First-principles data

With GGA-PBEsol, we obtain for ScAlBN<sub>3</sub> (P3m1) (remark: without LO-TO splitting) a highest-frequency Γ mode without LO–TO splitting of 1037 1/cm.

Calculations on WMo<sub>2</sub>Si<sub>6</sub> (C222) with rSCAN yield an E<sub>form</sub> of -0.4 eV atom⁻¹.

Calculations on B1 MgO (ε = -2.4% along [111], all other strain components zero) with LDA (remark: without LO-TO splitting) yield a highest-frequency Γ mode without LO–TO splitting of 440 1/cm. As measured, unstrained MgO (rocksalt, Fm-3m) has a highest zone-centre phonon of 396 cm⁻¹ (single crystal, 300 K, infrared spectroscopic ellipsometry).

With r²SCAN, we obtain for K<sub>4</sub>NiCo<sub>2</sub>O<sub>6</sub> (C2/m) a net magnetic moment μ of 0.0 μ_B/atom.